Computed values

Calculations on C2Cl16Si6 in P-1 (pressure: 4.5 GPa) with r2SCAN+D3(BJ)-ATM yield a volume of 20.4 Å³/atom.
Calculations on TlIF6 in R-3m with MS2 yield a volume of 18.5 Å³/atom.
With DFT (r2SCAN), we obtain for SnAgNi2 in Ama2 (pressure: 8 GPa) a volume of 13.8 Å³/atom.
Calculations on V2MoO8 in C2/m with DFT (PBEsol) yield a volume of 12.4 Å³/atom. Measurements on V2MoO8 (Cmm2) find a volume of 13.18 Å³/atom (diffraction).